V6O13 in C2/m by DFT-r2SCAN -> bulk modulus B 185 GPa
cubic BaF2 in No. 225 by PBEsol, Reuss's bound at 300 K, on the crystal relaxed again in that -> bulk modulus B 57 GPa [measured: bulk modulus 57 GPa (cubic, polycrystal, 293 K)]
eta-Ni3Ti by PBE+D3 -> bulk modulus B 212 GPa
B1 YbTe by r2SCAN+D4 -> bulk modulus B 43 GPa [measured: bulk modulus 46 GPa (298 K)]
H-phase Ti2CS, on the r2SCAN structure by RPA -> bulk modulus B 183 GPa [measured: bulk modulus 140 GPa (hexagonal MAX phase, polycrystal, 298 K, sound velocities)]
magnesite (MgCO3) in R-3c by PBE0 -> bulk modulus B 113 GPa [measured: bulk modulus 113.8 GPa (calcite type, 298 K, adiabatic, Hill average of single-crystal stiffnesses, ultrasonic pulse)]
NaCl-type KI by vdW-DF3-opt2 -> bulk modulus B 14 GPa [measured: bulk modulus 12.15 GPa (rock salt, single crystal, 298 K, adiabatic, ultrasonic pulse)]
BaTiSi3O9 in P-6c2 by rev-vdW-DF2 -> bulk modulus B 114 GPa [measured: bulk modulus 117.9 GPa (benitoite, low-pressure hexagonal, single crystal, single-crystal X-ray diffraction compression)]
Be4B in No. 129 by optB88-vdW -> bulk modulus B 139 GPa [measured: bulk modulus 132 GPa (ceramic, contains BeO and BeB2 impurities and some porosity)]
hcp Co in No. 194 by DFT (LDA) -> bulk modulus B 275 GPa [measured: bulk modulus 191 GPa (298 K)]
LiIn in Fd-3m by optB88-vdW -> bulk modulus B 33 GPa [measured: bulk modulus 39 GPa (NaTl type)]
neighborite (MgNaF3) by vdW-DF-cx -> bulk modulus B 69 GPa [measured: bulk modulus 75.7 GPa (orthorhombic perovskite, 298 K, adiabatic, isotropic average)]
geikielite (TiMgO3) in No. 148 by vdW-DF-cx -> bulk modulus B 169 GPa [measured: bulk modulus 161 GPa (single crystal, high-pressure single-crystal X-ray diffraction)]
ZnWO4 in P2/c by PBE0 -> bulk modulus B 150 GPa [measured: bulk modulus 145 GPa (wolframite, powder, high-pressure x-ray diffraction)]
alunite (KAl3S2O14H6) by r2SCAN, Reuss's bound, as under hydrostatic pressure -> bulk modulus B 56 GPa
RhAs3 in Im-3 by HSE06+D3 -> bulk modulus B 149 GPa [measured: bulk modulus 130 GPa (skutterudite)]
δ-NbN by vdW-DF-cx -> bulk modulus B 331 GPa [measured: bulk modulus 348 GPa]
rock-salt BaO in Fm-3m, on the r2SCAN structure by RPA -> bulk modulus B 77 GPa [measured: bulk modulus 70.7 GPa (298 K, adiabatic)]
ThO2 in No. 225 by vdW-DF2 -> bulk modulus B 171 GPa [measured: bulk modulus 193 GPa (fluorite)]
alpha-quartz-type GaAsO4 by r2SCAN, Reuss's bound, as under hydrostatic pressure -> bulk modulus B 35 GPa
A15 Mo3Si in Pm-3n by HSE06+D3 -> bulk modulus B 307 GPa
B2 RuAl in Pm-3m by revPBE -> bulk modulus B 198 GPa [measured: bulk modulus 208 GPa]
EuB6 in Pm-3m by optB88-vdW -> bulk modulus B 155 GPa [measured: bulk modulus 167 GPa (single crystal, 200 K, ultrasonic)]
calcite (CaCO3) by r2SCAN+D3 -> bulk modulus B 86 GPa [measured: bulk modulus 76.1 GPa (Brillouin spectroscopy)]
Na2MgC2O6 in No. 148 by BEEF-vdW -> bulk modulus B 61 GPa [measured: bulk modulus 71.1 GPa (single crystal, synchrotron single-crystal XRD in a diamond-anvil cell to 13.7 GPa)]
HfGeO4 in No. 88 by RPBE -> bulk modulus B 193 GPa [measured: bulk modulus 242 GPa]
monoclinic MnCuO2 by PBE, Reuss's bound, as under hydrostatic pressure -> bulk modulus B 84 GPa [measured: bulk modulus 116 GPa (monoclinic distorted delafossite, powder, synchrotron XRD in diamond anvil cell)]
ZnSO4·7H2O in P212121 by HSE06+D3 -> bulk modulus B 29 GPa
rock-salt YS in Fm-3m by PET-MAD, Reuss's bound at 300 K, on a structure that the potential relaxed and DFT didn't -> bulk modulus B 89 GPa [measured: bulk modulus 93 GPa]
α-BeH2 by r2SCAN+rVV10, Reuss's bound, as under hydrostatic pressure -> bulk modulus B 28 GPa
cubic perovskite TiBaO3 by revPBE -> bulk modulus B 153 GPa [measured: bulk modulus 200 GPa (cubic perovskite)]
hcp Tc in No. 194 by revPBE+D3 -> bulk modulus B 326 GPa [measured: bulk modulus 281 GPa (hcp, polycrystal, 298 K)]